Simulation summary

Q: What does r²SCAN give for AgLaOSe (P4/nmm, #129) (+1% axial strain in the [001] direction)?
A: The lattice constant a is 4.118 Å, the lattice constant c is 9.515 Å, the density is 7.032 g/cm³, the mean distance to the nearest neighbour is 2.585 Å, the shortest distance from O to its first shell of neighbours is 2.391 Å and the longest distance from O to its first shell of neighbours is 2.391 Å.
As measured, unstrained AgLaOSe (P4/nmm) has a = 4.125, c = 9.3 Å.

Q: What does r²SCAN give for ilmenite-type ZnSnO3 (R-3) (+1.5% biaxial strain in the (0001) plane)?
A: The lattice constant a is 5.379 Å, the lattice constant c is 13.88 Å, the density is 6.649 g/cm³, the mean distance to the nearest neighbour is 2.043 Å, the shortest distance from Sn to its first shell of neighbours is 2.054 Å and the longest distance from Sn to its first shell of neighbours is 2.125 Å.
When unstrained ZnSnO3 (ilmenite, R-3) is measured, a = 5.284, c = 14.091 Å (powder X-ray diffraction).

Q: What does r²SCAN give for Mg3BN3 (P4/mmm, #123) (+2.4% axial strain in the [110] direction)?
A: The lattice constant a is 3.097 Å, the lattice constant c is 7.832 Å, the density is 2.781 g/cm³, the mean distance to the nearest neighbour is 1.744 Å, the shortest distance from N to its first shell of neighbours is 1.341 Å and the longest distance from N to its first shell of neighbours is 2.228 Å.
In experiments on Mg3BN3 (hexagonal, Mg3BN3(I), low-pressure phase, P63/mmc), the density is 2.39 g/cm³.

Task: estimate the r²SCAN result for La2AgAuIn2Ga4 (C2) (+0.8% biaxial strain in the (001) plane).
Answer: lattice constant a 6.285 Å, lattice constant b 11.44 Å, lattice constant c 6.232 Å, density 8.091 g/cm³, mean distance to the nearest neighbour 2.736 Å and shortest distance from Au to its first shell of neighbours 2.503 Å